crystal & space group & case & observed & functional & remark & result \\
\hline
TaNbCSe₂ & P3m1, trigonal & 2D form, 1-layer & - & r2SCAN+D3(BJ) & doubtful & electronic DOS in a window of about ±0.2 eV centered on the Fermi energy 0.227 states/eV per atom \\
Y₅AuTe₄ & - & (001) surface slab, ~9 Å thick, indexed on the ordered crystal's axes & - & DFT-HSE06 & - & electronic DOS in a window of about ±0.2 eV centered on the Fermi energy 0.583 states/eV per atom \\
Mn₂ZrGe₂ & I4/mmm, tetragonal & - & - & DFT-HSE06 & - & electronic DOS in a window of about ±0.2 eV centered on the Fermi energy 0.467 states/eV per atom; near-E_F spin polarization -51.56 %; max. atomic spin moment m_s 3.669 μB \\
TiCuB & Cmcm, orthorhombic & - & - & DFT-r2SCAN & - & electronic DOS in a window of about ±0.2 eV centered on the Fermi energy 0.340 states/eV per atom \\
MgPdF4 & - & (010) film, about 13 Å thick ({110} on the underlying tetragonal axes), with Cl for the outermost F & - & DFT-PBEsol & - & electronic DOS in a window of about ±0.2 eV centered on the Fermi energy 0.757 states/eV per atom \\
Sc₄Ru₂PdGa & R3̄m, rhombohedral & (112̄0) slab, t_film = 11.4 Å & - & DFT-PBEsol & - & electronic DOS in a window of about ±0.2 eV centered on the Fermi energy 0.639 states/eV per atom \\
NiCu₂ & P3̄m1, trigonal & (0001) slab, t_film = 12.2 Å & - & WC & - & electronic DOS in a window of about ±0.2 eV centered on the Fermi energy 0.614 states/eV per atom \\
Nb2Cu & I4/mcm & (101) surface, 3.8 Å film & - & DFT-HSE06 & - & electronic DOS in a window of about ±0.2 eV centered on the Fermi energy 0.626 states/eV per atom \\
HfPt₇ & I4/mmm, tetragonal & (100) slab, t_film = 5.9 Å & - & r2SCAN+SOC & - & electronic DOS in a window of about ±0.2 eV centered on the Fermi energy 1.015 states/eV per atom \\
Nb₈Ru & I4/mmm, tetragonal & - & - & DFT-HSE06 & - & electronic DOS in a window of about ±0.2 eV centered on the Fermi energy 0.812 states/eV per atom \\
UAsS & P4/nmm, tetragonal & - & ordered moment = 1.24 μB (for U, by neutron scattering) & PBEsol+SOC & doubtful & electronic DOS in a window of about ±0.2 eV centered on the Fermi energy 1.324 states/eV per atom; max. atomic spin moment m_s 1.446 μB; maximum magnitude of the site-projected orbital moment 1.803 μB \\
PtPd₄Bi & - & (010) surface slab, film thickness ~8 Å, plane indexed on the ordered lattice, Ni replacing the outermost Pd atoms & - & DFT-PBEsol & - & electronic DOS in a window of about ±0.2 eV centered on the Fermi energy 1.221 states/eV per atom; near-E_F spin polarization -25.47 %; max. atomic spin moment m_s 0.358 μB \\
ZrRhCuIn & - & (110) surface slab, t ≈ 9 Å, outermost Cu atoms replaced with Co & - & vdW-DF3-opt2 & - & electronic DOS in a window of about ±0.2 eV centered on the Fermi energy 0.780 states/eV per atom \\
Y₃Sb₂S & P3̄m1, trigonal & (101̄0) slab, t_film = 14.4 Å & - & DFT-PBEsol & doubtful & electronic DOS in a window of about ±0.2 eV centered on the Fermi energy 0.454 states/eV per atom \\
CoPt₂Ni & I4/mmm, tetragonal & (100) slab, t_film = 5.7 Å & - & r2SCAN+rVV10 & - & electronic DOS in a window of about ±0.2 eV centered on the Fermi energy 0.745 states/eV per atom; near-E_F spin polarization -58.46 %; max. atomic spin moment m_s 2.300 μB \\
Y₃CoAl₃Sn₂ & P6̄2m, hexagonal & - & - & DFT-r2SCAN & - & electronic DOS in a window of about ±0.2 eV centered on the Fermi energy 0.329 states/eV per atom \\
HfNi₇As₂ & I4/mmm, tetragonal & (100) slab, t_film = 7.4 Å & - & DFT-PBEsol & - & electronic DOS in a window of about ±0.2 eV centered on the Fermi energy 0.827 states/eV per atom \\
ZrNiSi & I4/mmm & (100) surface, 11.1 Å film & - & DFT-r2SCAN & - & electronic DOS in a window of about ±0.2 eV centered on the Fermi energy 0.705 states/eV per atom \\
Ag₃Cu₂Al₂ & R3m, rhombohedral & - & - & r2SCAN+SOC & - & electronic DOS in a window of about ±0.2 eV centered on the Fermi energy 0.274 states/eV per atom \\
InGeTe₃ & P2₁/m, monoclinic & (010) slab, t_film = 6.4 Å & - & r2SCAN+D3(BJ)+SOC & doubtful & electronic DOS in a window of about ±0.2 eV centered on the Fermi energy 0.485 states/eV per atom \\
La₃FeC₃ & Cmcm, orthorhombic & (010) slab, t_film = 10.6 Å & - & DFT-PBEsol & - & electronic DOS in a window of about ±0.2 eV centered on the Fermi energy 0.708 states/eV per atom; near-E_F spin polarization -0.09 %; max. atomic spin moment m_s 0.862 μB \\
LaCo₂Ga₅ & Immm, orthorhombic & (010) slab, t_film = 10.2 Å & - & BEEF-vdW & - & electronic DOS in a window of about ±0.2 eV centered on the Fermi energy 0.564 states/eV per atom \\
Ta & Im-3m & (311) surface, 5.4 Å film & - & DFT-r2SCAN & - & electronic DOS in a window of about ±0.2 eV centered on the Fermi energy 1.345 states/eV per atom \\
RuCoNi₂ & R3̄m, rhombohedral & (112̄0) slab, t_film = 7.6 Å & - & DFT-r2SCAN & - & electronic DOS in a window of about ±0.2 eV centered on the Fermi energy 1.204 states/eV per atom; near-E_F spin polarization -30.58 %; max. atomic spin moment m_s 2.073 μB \\